Ge9Si (space group I-4m2) / GGA-PBEsol / elastic constant C33 119.9 GPa / elastic constant C44 62.00 GPa
AgCuO (space group Cmme), at 2.5 GPa / PET-OMAD-S (machine-learned potential) (remark: without LO-TO splitting) / highest zone-center phonon 675 cm⁻¹
monoclinic Ba2SrSn3O9 (space group Pm, no. 6), fixed Ba2SrTi3O9 cell / PBEsol+U / calculated band gap 1.3 eV
orthorhombic In3GaP4 (space group Amm2, no. 38) / MACE-MPA-0 (machine-learned potential) / volume 25 Å³ per atom
monoclinic Pb5GeSi2 (space group Cm, no. 8) / GGA-PBE / volume 35 Å³ per atom
orthorhombic HfZr3O8 (space group Pmm2, no. 25), -1.6% axial strain in the [010] direction / RPBE / hole mass (harmonic mean over directions) 1.206 m_e
hexagonal SiO2 (space group P6222, no. 180), +1.2% biaxial strain parallel to (0001) / GGA-PBEsol / strain normal to the (0001) plane -1.452 %
orthorhombic InAlPAs (space group Pmm2, no. 25) / PW91 (remark: doubtful: it includes the strain energy of another functional's geometry) / formation energy -0.4 eV per atom
tetragonal Sr2CaCl6 (space group I4/mmm, no. 139), fixed Ba2CaCl6 cell / HSE06@PBE / calculated smallest direct gap 5.310 eV
orthorhombic HfWO5 (space group Amm2, no. 38) / LDA / volume 14 Å³ per atom
orthorhombic CrNbS4 (space group Cmmm, no. 65), antiferromagnetic order between adjacent (110) planes / HSE06 / largest spin moment on one atom 2.851 μB
monoclinic InGa2P3 (space group Cm, no. 8), +0.75% axial strain in the [100] direction / PET-MAD-S 1.6 (machine-learned potential) / volume 22 Å³ per atom
monoclinic PdNi5Al6 (space group C2/m, no. 12) / LDA / density of states within about 0.4 eV of the Fermi level 0.402 states/eV per atom
Sn2TeSSe2, two-dimensional crystal, biaxial in-plane strain ε = +0.75% / GGA-PBE / energy relative to the unstrained cell 0.940 meV/atom / mean in-plane stress, positive in tension 0.541 N/m
monoclinic VW2MoSi8 (space group P2/m, no. 10) / r²SCAN / lattice constant a 4.505 Å / lattice constant b 4.508 Å / lattice constant c 7.811 Å / density 7.738 g/cm³ / mean distance to the nearest neighbour 2.565 Å / β of the conventional cell 90.07 °
orthorhombic MoPt2Si3 (space group Pmc21, no. 26) / GGA-PBEsol / density of states within about 0.4 eV of the Fermi level 0.221 states/eV per atom
rock-salt TiN (space group Fm-3m), +1% uniaxial strain along [110], other dimensions held / PET-OMAD-S (machine-learned potential) (remark: without LO-TO splitting) / highest zone-center phonon 536 cm⁻¹
monoclinic InAl3SbAs3 (space group Cm, no. 8) / MACE-MPA-0 (machine-learned potential) / bulk modulus 63 GPa
hexagonal Mg4LaCo (space group P-62m, no. 189) / GGA-PBE / lattice constant a 10.29 Å / lattice constant c 4.422 Å
BiVC2 (space group P3m1) / PBE+D3(BJ) / volume 15 Å³ per atom
ZrTiO4 (space group Pc), +5.4% shear strain between [001] and [010] / SevenNet-l3i5 (machine-learned potential) / energy relative to the unstrained cell 6.671 meV/atom / shear stress 3.469 GPa
hexagonal MoWS4 (space group P-6m2, no. 187) / PBE+D3(BJ) / calculated band gap 0.8 eV; vs observed: MoWS4 (alloy, P63/mmc): band gap = 1.4 eV (photoluminescence at ambient conditions)
tetragonal La2S2Te (space group I4/mmm, no. 139), under an applied pressure of 4 GPa / PBE+D3 / volume 27 Å³ per atom
high-temperature clinoenstatite (MgSiO3), +2% axial strain in the [010] direction / GGA-PBEsol / volume 11 Å³ per atom; vs observed: unstrained MgSiO3 (Pbca): volume = 10.39 Å³/atom (diffraction)